r2SCAN predicts that RuW3Ni2Co2Al8 (Fmmm) has a density of 8.729 g/cm³, a mean distance to the nearest neighbour of 2.500 Å, a lattice constant a of 5.998 Å, a lattice constant b of 11.28 Å, a lattice constant c of 12.42 Å and a mean distance from the Co site to its 14 nearest neighbours of 2.680 Å.
HSE12s gives MgCd2Zn3Te6 (P3m1) a computed band gap of 1.91 eV.
HISS gives Zn3GeS4 (Pmm2) a mean electron mass of 0.52 electron masses.
HSE06 predicts that Sc2Pt6B (Fm-3m) (remark: doubtful: it includes the strain energy of another functional's geometry) has an energy of formation of -1.13 eV per atom.
HSE06+D3(BJ) predicts that MoReS4 (Pmmn) has a density of states within about 0.4 eV of the Fermi level of 0.299 states/eV per atom.
r2SCAN-L gives Ba2TiTaO6 (Fm-3m) (at 4.5 GPa) a density of states within about 0.2 eV of the Fermi level of 0.225 states/eV per atom.
rev-vdW-DF2 gives Pu3Pb (P4mm) (remark: doubtful: it includes the strain energy of another functional's geometry) an energy of formation of -0.31 eV per atom.
In the lab, C12H6Se6 (C2/c) at ambient pressure shows a volume of 16.01 Å³/atom (295 K, diffraction). r2SCAN+D4 predicts that C12H6Se6 (C2/c) (at 8 GPa) has a volume of 11.4 Å³ per atom.